MACE-MPA-0+D3(BJ) (machine-learned potential) predicts that BiSb3Se6 (Cm, No. 8) has a cell volume per atom of 26.7 Å³ per atom.
PET-OMAD-S (machine-learned potential) predicts that Ga2AlP2As (P3m1) has an elastic stiffness coefficient c44 of 35.97 GPa.
AM05 gives the (100) surface plane of ordered Zr0.5Ti0.5Si (Pmn21, No. 31) (7.5-Å-thick slab) a vacuum work function of 3.69 eV.
HSE predicts that CdSeO3 (Pnma, No. 62) has a calculated energy band gap of 4.72 eV.
GGA-PBEsol predicts that the (11-20) surface of AuAgIn (R3m) (6.2 Å film) has a calculated energy band gap of 0.00 eV.
GGA-PBEsol gives Cs2PbSnBrCl5 (I4mm, No. 107) an electron band mass of 0.23 m0.
PBE+D3(BJ) predicts that V substituting for Ta in TaWSSe3 (P3m1) (1 in 4) has a unit cell dimension a of 3.302 Å, a cell length c of 12.53 Å, a mean dopant-site bond length (CN = 6) of 2.514 Å and a volume change per atom of -1.134 %.
Experimentally, bulk NiSi (Pnma) has a band gap of 0 eV (a metal, no gap). GGA-PBE gives the (010) surface plane of B31 NiSi (5.1-Å-thick slab) a calculated energy band gap of 0.00 eV.